Q: What does DFT-PBE give for monoclinic Ga2Te2Se (#9)?
A: The net magnetization is 0.00 μB per atom.

Q: What does DFT-r2SCAN give for AlB2-type LuB2 (#191)?
A: The cell volume per atom is 11.1 Å^3/atom.
In the lab, LuB2 (P6/mmm) shows a volume of 11.26 Å³/atom (diffraction).

Task: estimate the DFT-r2SCAN result for hexagonal Zr-Au-Cd compound ZrAuCd (#189) (non-spin-polarized).
Answer: D_calc 11.07 g cm⁻³, cohesive energy 3.81 eV/atom and total density of states (TDOS) at EF 0.68 per eV per atom

Q: What does r2SCAN+rVV10 give for orthorhombic FrAcSeBr2 (#62)?
A: The net magnetization is 0.00 μB per atom.